Simulation summary

When Cu2ZnSiS4 (Pmn21) is calculated with optB88-vdW, the theoretical band-gap energy is 1.2 eV. In experiments on it, the band gap is 3.04 eV (orthorhombic, wurtzite-derived).

We ran HSE06, corrected for spin-orbit coupling on orthorhombic lead chloride and found that its theoretical band-gap energy is 4.2 eV. Experimentally, it has a band gap of 4.86 eV (probably a direct gap, at an unstated temperature, from optical spectra, on microcrystals embedded in NaCl).